Computed values

Compound	Space group	Case	Theory	Volume per atom [Å³ per atom]	experiment
Au4MnCu	P2/m	-	DFT (r2SCAN)	16.2	-
CsRbS	P4₂/mmc	-	PET-OMAD-S (machine-learned potential)	40.4	-
delta-GaSe	-	-2% uniaxial strain along [11-20]	rVV10	25.4	unstrained GaSe (P63mc): volume = 24.41 Å³/atom (diffraction)
MnZn₃Te₄	P4̄2m	-	hybrid DFT (HSE06)	29.9	-
ZrTi₅N₆	P4/mmm	-	vdW-DF3-opt1	9.9	-
Ga₂O₃	Pbcn	-	MACE-MPA-0 (machine-learned potential)	9.7	Ga2O3 (C2/m): volume = 10.44 Å³/atom (273 K, diffraction)
MgZn4S3Se2	R3m	+3.6% uniaxial strain along [1-100]	optB88-vdW+U	21.9	-
InGaPSb	Pmm2	+3% biaxial strain in the (100) plane	WC	28.4	-
FeB₂	Pnma	at 5 GPa	DFT (r2SCAN)	7.0	FeB2 (P6/mmm) at ambient pressure: volume = 8.12 Å³/atom (diffraction)
Zr₂AlN	R3̄m	-	OFR2	16.2	-
ScGa₃Al₄N₈	P3m1	-	DFT (PBEsol)	11.3	-
Nb₈Ga	Fmmm	-	DFT (r2SCAN)	17.7	-
InPOS₃	P1	-	DFT (LDA)	21.1	-
Zr2TaMo3	P2/m	-	DFT (r2SCAN)	17.9	-
TaRhNiCu	I4̄m2	-	MACE-MPA-0 (machine-learned potential)	13.7	-
CuInTe₂	I4̄2d	-	r2SCAN+SOC	30.3	volume = 29.33 Å³/atom (diffraction)